Formula	Space group	System	Theory	Remark	Result	experiment
ordered Ge0.8Si0.2	C2/m, No. 12	(100) surface, 11.5 Å film with H-terminated surfaces	HSE06@PBE	-	calculated band gap Eg 1.61 eV	bulk Ge0.8Si0.2 (diamond, random alloy, Fd-3m): band gap = 0.85 eV (300 K)
rock-salt ScS	Fm-3m	(110) surface, 9.1 Å film	GGA-PBEsol	-	γ_surf 1.17 J m⁻²	-
CdZn3SeSTe2	Cm	-	Stillinger-Weber (force field)	-	Hill shear modulus 29.56 GPa; VRH Young's modulus 77.51 GPa; maximum phonon frequency at Γ (simulation cell) 404.3 cm^-1; CdZn3Se2Te2–CdZn3S2Te2 mixing energy (Cmm2 endmembers as reference) 0.893 meV per atom	-
WMoN	Imma, No. 74	(110) surface, film 6.0 angstroms in thickness	r²SCAN	-	N(E) within ~0.2 eV of EF 0.818 states/eV per atom	-
TaMo2ReS8	Pmm2, No. 25	point defect Cl_S (next to 1 Mo and 2 Ta), 1 in every 16 substituted	r²SCAN+D3(BJ)	-	energy of substitution -0.38 eV	-
ordered Al0.5Ga0.5N	P3m1, No. 156	-	HSE06@PBE	-	calculated band gap Eg 3.99 eV	-
CuGaBr4	P2/m, No. 10	freestanding sheet, number of layers: 3	PBE+D3(BJ)	-	calculated band gap Eg 0.32 eV	-
SnGe3S2Se2	Pm	sheet, 1 layer	r²SCAN+rVV10	doubtful	electron affinity (EA) 3.40 eV	-
Hg2P3Cl	C2/c, No. 15	(001) surface, film 15.0 angstroms in thickness	GGA-PBE	-	WF 5.32 eV	-
ordered In0.5Al0.5N	Pna2_1, No. 33	(010) surface, film 13.3 angstroms in thickness	PBE+D3	doubtful: it includes the strain energy of another functional's geometry	γ_surf 2.00 J m⁻²	-
LiGaSe2	R3m, No. 160	point defect Ga_Li^0, 28-atom supercell, elemental reference states	PET-OMat-S (machine-learned potential)	-	E_f 1.50 eV	-
HfTi2N3	I4/mmm, No. 139	(110) surface, film 8.7 angstroms in thickness	GGA-PBEsol	-	WF 2.54 eV	-
CaAl2Si2	P-3m1, No. 164	(11-20) surface, film 4.1 angstroms in thickness	GGA-PBEsol	-	γ_surf 0.98 J m⁻²	-
Na2CdCl4	Pbam	-	PBE+D3	-	mean atomic volume 23.9 Å^3/atom	-
Pt3NiSi4	Pm, No. 6	-	r²SCAN	-	N(E) within ~0.4 eV of EF 0.271 states/eV per atom	-
hexagonal diamond Si	-	(11-20) surface, 7.6 Å film with H-terminated surfaces	PW91	-	electron affinity (EA) 3.28 eV	-
La2ScAlO6	R-3, No. 148	(11-20) surface, film 8.4 angstroms in thickness	GGA-PBE	-	valence band maximum below the vacuum level 5.82 eV	-
CdI2-type SnSe2	-	freestanding sheet, number of layers: 4	r²SCAN+D3(BJ)	-	valence band maximum below the vacuum level 6.29 eV	-
Ce2O3	P-3m1, No. 164	(0001) surface, film 5.9 angstroms in thickness	revPBE	doubtful: it includes the strain energy of another functional's geometry	γ_surf 0.41 J m⁻²	-
tetragonal rutile VO2	-	(100) surface, film 9.2 angstroms in thickness	SevenNet-0 (machine-learned potential)	-	γ_surf 0.64 J m⁻²	-
SnSi5	P3m1, No. 156	point defect Co_Si (site 3 of 5), 1 in every 20 substituted	GGA-PBE	-	a 3.978 Å; c 9.731 Å; average nearest-neighbor distance at the 4-coordinate dopant site 2.222 Å; relative variation of the volume per atom -2.278 %	-
Ti2SiTe6	C2/m, No. 12	(010) surface, film 7.3 angstroms in thickness	GGA-PBE	-	valence band maximum below the vacuum level 5.20 eV	-
PtPdGeSi	Pmc2_1, No. 26	-	SevenNet-l3i5 (machine-learned potential)	-	bulk modulus B 139 GPa	-
CsI3	Pnma, No. 62	(001) surface, film 15.7 angstroms in thickness	PBEsol+D3(BJ)	-	electron affinity (EA) 4.18 eV	-